Calculated properties

compound	symmetry	case	experiment	theory	remark	ionisation energy [eV]
(110)-oriented Ag3PTe4 surface	#31	11.3-Å-thick slab	-	DFT-HSE06	-	5.45
(100)-oriented AgN2NaO4 surface	#43	3.8-Å-thick slab	-	DFT-HSE06	-	6.74
(100)-oriented tetragonal AgCl2Cs surface	-	9.9-Å-thick slab	-	r²SCAN+D3(BJ)	-	5.57
(010)-oriented OSn surface	#19	10.9-Å-thick slab	OSn (P4/nmm): ionisation energy 4.65 eV (film, p-type, measured in air, photoelectron spectroscopy in air)	sX-LDA	-	5.32
(11-20)-oriented Cd2HgMgTe4 surface	#160	11.5-Å-thick slab	-	DFT-PBEsol	-	5.23
RbHg2InTe4	I222	(010) surface, 13.2 Å film	-	DFT-PBEsol	-	5.47
(11-20)-oriented Ge3S2Se2Sn surface	#160	9.8-Å-thick slab	-	DFT-HSE06	-	4.75
(11-20)-oriented wurtzite MnTe surface	-	4.4-Å-thick slab	MnTe (P63mc): ionisation energy 5 eV (film, UPS work function plus XPS valence-band maximum)	DFT (LDA)	not the ground state	4.82